Simulation summary

[DFT-r2SCAN] indium gallium aluminum oxide InGa2AlO6 (space group Cm), P = 3 GPa (remark: doubtful): hole eff. mass (directional harmonic avg.) = 5.309 m_e
[rev-vdW-DF2] H2MnO2 (space group C2/m): distance from hydrogen to the closest atom in its first coordination shell = 0.980 Å, largest H–ligand distance in the first coordination shell = 0.980 Å
[SevenNet-l3i5 (machine-learned potential)] indium gallium aluminum oxide In2GaAlO6 (space group R3): bulk modulus B = 180 GPa
[DFT (LDA)] tungsten ruthenium silicide WRuSi4 (space group C2/m): ΔH_f = -0.35 eV per atom
[MS2] RuNiAl2 intermetallic (space group Fm-3m): volume per atom = 12.5 Å³/atom
[DFT-PBEsol] ordered Ga0.5Al0.5Te, isolated sheet (remark: doubtful): CBM depth below vacuum = 3.70 eV
[DFT (LDA)] HfGeO4 (space group Cmmm): hole eff. mass (directional harmonic avg.) = 1.608 m_e, Hill shear modulus = 113.7 GPa, Young's modulus (Voigt–Reuss–Hill average) = 294.4 GPa, Hill-averaged Poisson ratio = 0.294, isotropic aggregate V_P = 6.946 km/s
[optB88-vdW] Bi2Sb2S3Se3 (space group R3m), at 1 GPa: calculated VBM–CBM gap = 0.26 eV
[PET-MAD-S 1.6 (machine-learned potential)] atokite (Pd3Sn): isotropic aggregate V_P = 4.265 km/s, transverse sound velocity v_t of the polycrystalline aggregate = 2.182 km/s, Debye temperature (elastic) = 288.4 K
[DFT-r2SCAN] Hf2Zr3VN6 (space group C2), +3% uniaxial strain along [010]: lattice parameter a = 5.478 Å, length of lattice vector b = 9.882 Å, unit-cell parameter c = 5.453 Å, ρ_calc = 9.142 g/cc, ⟨d_NN⟩ = 2.226 Å, distance from hafnium to the closest atom in its first coordination shell = 2.208 Å
[DFT-PBE] Pb2HfTiO6 (space group P4mm), started as Cm: ρ_calc = 8.807 g/cc, ⟨d_NN⟩ = 2.058 Å, lattice parameter a = 5.685 Å, unit-cell parameter c = 4.298 Å, minimum distance from Pb to any other atom = 2.554 Å
[DFT-PBE] TaWCo6 intermetallic (space group P4/mmm): volume per atom = 11.8 Å³/atom
[DFT-PBEsol] GeS (space group R3m), -1% uniaxial strain along [0001]: strain-induced change in total energy = 0.340 meV atom⁻¹, uniaxial stress σ (positive in tension) = -0.461 GPa
[DFT-PBE] Sb2Al2P3As (space group Amm2): volume per atom = 25.6 Å³/atom
[DFT-r2SCAN] zinc lead silicide ZnPbSi (space group P63/mmc): volume per atom = 21.5 Å³/atom
[DFT-PBE] Cu5FBr4 (space group I4/mmm): ΔH_f = -0.26 eV per atom
[DFT-PBE] ZrGe2SiO8 (space group Imm2), P = 4 GPa: calculated direct band gap = 2.034 eV
[revTPSS] MnSb (space group P63/mmc): magnetization M = 1.53 Bohr magnetons per atom; vs experiment: saturation moment per atom 1.8 μB (NiAs type, slight Mn excess)
[PBE+D3(BJ)] MoTaS4 (space group P-6m2), at 1 GPa: DOS near E_F (about ±0.2 eV) = 0.393 states/eV per atom
[DFT-PBE] cesium tin bromide Cs2SnBr6 (space group Fm-3m): Hill-averaged Poisson ratio = 0.278, isotropic aggregate V_P = 1.806 km/s, transverse sound velocity v_t of the polycrystalline aggregate = 1.002 km/s, Debye temperature (elastic) = 97.49 K
[PET-MAD-S 1.6 (machine-learned potential)] rhenium molybdenum oxide Re2MoO9 (space group P4/mmm), (001) in-plane biaxial strain of +2.4%, no out-of-plane cell relaxation: strain-induced change in total energy = 28.95 meV atom⁻¹, direction-averaged in-plane stress σ_ip (positive for tension) = 13.68 GPa
[DFT-PBEsol] barium lead titanium oxide BaPbTi2O6 (space group Pmm2): ρ_calc = 7.082 g/cc, ⟨d_NN⟩ = 2.033 Å, lattice parameter a = 3.929 Å, length of lattice vector b = 5.634 Å, unit-cell parameter c = 5.681 Å, ⟨d_NN⟩ (Pb site, 12-fold coordination) = 2.820 Å
[PBE+D3(BJ)] W4SeS7 (space group R3m), +0.5% biaxial strain in the (0001) plane (remark: without LO-TO splitting): highest-frequency Γ mode without LO–TO splitting = 424 cm^-1
[DFT-PBEsol] ordered Sn0.5Ge0.5 (space group R-3m): volume per atom = 28.8 Å³/atom
[DFT-PBE] 4H-ZnS, under biaxial strain of -1.6% in the (0001) plane: strain along the (0001) plane normal = 0.969 %
[DFT-r2SCAN] CdP2 (space group I4122), +4.5% shear strain between [110] and [001]: calculated direct band gap = 1.734 eV; vs experiment: unstrained CdP2 (P43212): band gap 2.02 eV (single crystal, 293 K)
[PBE+D3(BJ)] SnSSe (space group P3m1), under biaxial strain of -0.8% in the (0001) plane: lattice parameter a = 3.716 Å, unit-cell parameter c = 23.88 Å, ρ_calc = 5.343 g/cc, ⟨d_NN⟩ = 2.637 Å, distance from tin to the closest atom in its first coordination shell = 2.592 Å, largest Sn–ligand distance in the first coordination shell = 2.698 Å
[revPBE] Ag2PdSn intermetallic (space group Pm), under uniaxial strain of -3% in the [001] direction: calculated VBM–CBM gap = 0.00 eV
[DFT (LDA)] zirconium silicide ZrSi (space group Cmmm): lattice parameter a = 3.843 Å, length of lattice vector b = 4.612 Å, unit-cell parameter c = 3.847 Å, ρ_calc = 5.811 g/cc, ⟨d_NN⟩ = 2.719 Å; vs experiment: ZrSi (Pnma): density 5.6 g/cm³
[DFT-PBE] ordered Mg0.75Zn0.25O (space group P4/mmm), -3.6% axial strain along [001] at fixed cross-section: lowest zone-center optical phonon frequency (negative if imaginary) = 147.3 cm^-1, average high-frequency dielectric constant = 3.596
[PW91] LaSi2TaO8 (space group I-4m2), P = 7.5 GPa: calculated VBM–CBM gap = 3.14 eV
[DFT-r2SCAN] Sc2ZnSi (space group P4/mmm): DOS near E_F (about ±0.2 eV) = 0.609 states/eV per atom, average band velocity magnitude at E_F = 3.155 10⁵ m/s